First-principles data

When unstrained MnNiO3 (ilmenite, R-3) is measured, a = 4.905 Å (298 K). According to DFT (PBEsol), ilmenite-type MnNiO3 (space group R-3) (-0.8% biaxial strain in the (0001) plane) has a cell parameter a of 4.813 Å, a cell parameter along the c axis of 13.48 Å, a ρ of 5.954 g cm⁻³, a mean nearest-neighbor separation of 1.874 Å, a minimum first-shell coordination distance d<sub>min</sub> of Mn of 1.858 Å and a d<sub>max</sub> from Mn to its first coordination shell of 1.941 Å.
According to DFT (PBE), Ga<sub>2</sub>SbB<sub>3</sub>N<sub>6</sub> (space group P3m1) has a cell volume per atom of 9.5 Å³ per atom.
At the DFT (PBE) level, Ni4SiGe3 (space group Pm) shows an electronic density of states near the Fermi level (within about 0.2 eV) of 0.321 states/eV per atom.
At the AM05 level, RuNbO<sub>4</sub> (space group P2<sub>1</sub>/c) (remark: doubtful: it includes the strain energy of another functional's geometry) shows a total-energy difference E − E_Cmmm of -63.81 meV/atom.
At the GW (G0W0@PBE) level, InAl3N4 (space group P3m1) shows a calculated bandgap energy of 2.40 eV.
According to EAM (force field), Ni<sub>3</sub>Al (space group Fm-3m) (12 GPa) (remark: without LO-TO splitting) has a highest-frequency Γ mode without LO–TO splitting of 382 cm^-1.
In the lab, unstrained CuMnO2 (triclinic, magnetically ordered, P-1) shows an ordered moment of 3.05 μB (powder, for Mn, earlier neutron diffraction). According to r2SCAN meta-GGA, CuMnO<sub>2</sub> (space group P-1) (in the NaMnO<sub>2</sub> lattice) (remark: doubtful: the cells may differ in a second way, such as a distortion that only some of them made, so their differences needn't come from the stated change) has a largest atomic spin magnetic moment of 4.046 Bohr magnetons.
According to DFT (PBE), MnRuO3 (space group R3c) (+2% biaxial strain in the (0001) plane, other dimensions held) has an electronic density of states near the Fermi level (within about 0.2 eV) of 0.431 states/eV per atom, a spin polarisation near the Fermi level of 97.96 %, a largest atomic spin magnetic moment of 3.196 Bohr magnetons and a mean biaxial stress (tension positive) of 6.805 GPa.
In experiments on In2O3 (R-3c), a = 5.49, c = 14.52 Å (corundum type) and the density is 7.31 g/cm³ (corundum type, calculated from cell). At the r2SCAN meta-GGA level, corundum-type In<sub>2</sub>O<sub>3</sub> shows a cell parameter a of 5.508 Å, a cell parameter along the c axis of 14.56 Å, a ρ of 7.231 g cm⁻³, a mean nearest-neighbor separation of 2.130 Å, a minimum first-shell coordination distance d<sub>min</sub> of In of 2.130 Å and a d<sub>max</sub> from In to its first coordination shell of 2.258 Å.
According to RPBE+D3, SnGeC14 (space group P-4m2) (+0.5% biaxial strain in the (001) plane) has a calculated lowest direct bandgap of 1.852 eV.
At the PBE+D3(BJ) level, TaVSe5 (space group Pm) (-1% biaxial strain in the (001) plane) (remark: doubtful: the gap is so narrow that the bands may be inverted) shows an effective mass of electrons of 1.50 m_0.
Experimentally, WO3 (phase not stated) has a Debye temperature of 380 K (1 to 55 K, calorimetric, heat capacity). According to r2SCAN+rVV10, α-WO<sub>3</sub> (space group P4/nmm) has an elastic modulus C<sub>44</sub> of 61.66 GPa, a Voigt-Reuss-Hill Poisson ratio ν<sub>VRH</sub> of 0.264, a longitudinal wave velocity of the polycrystalline aggregate of 6.728 km s⁻¹, a shear sound speed (polycrystalline) of 3.810 km s⁻¹ and a Debye temperature from elastic constants of 525.2 K.